DFT results

| Crystal | Symmetry | Case | Theory | Theoretical band gap [eV] | measured |
|---|---|---|---|---|---|
| ZrAl2SrO6 | P4/mmm | at 2 GPa | HSE06@PBE | 3.64 | - |
| rocksalt potassium fluoride | - | - | HSE06@PBE | 8.42 | band gap 11.0 eV |
| WMoN2 | Cc | -3% biaxial strain in the (001) plane | r2SCAN | 0.00 | - |
| YAl2 | Fd-3m | - | LDA | 0.00 | band gap 0 eV (a metal, no gap) |
| anatase-type SnO2 | I41/amd | +3% uniaxial strain along [001], other dimensions held | PBE0@PBE | 3.90 | SnO2 (P42/mnm): band gap 3.7 eV (n-type) |
| cementite-type nickel carbide | - | - | rSCAN | 0.00 | - |
| HfSrCl2 | P-3m1 | - | PBE | 0.00 | - |
| B2NAs | P-4m2 | -0.5% biaxial strain in the (110) plane | HSE06 | 0.88 | - |
| ScBiSeTe2 | - | freestanding sheet, +1.2% uniaxial strain along a shortest lattice vector | HSEsol | 1.24 | - |
| CuGaO2 (copper gallium oxide) | R-3m | on the lattice of CuInO2 | r2SCAN | 0.23 | unstrained CuGaO2 (phase not stated): optical gap 3.6 eV (direct absorption edge, at F and L points) |
| RhPt | R-3m | +0.8% biaxial strain in the (0001) plane | PBE | 0.00 | - |
| In5CuO8 | F-43m | - | r2SCAN | 0.00 | - |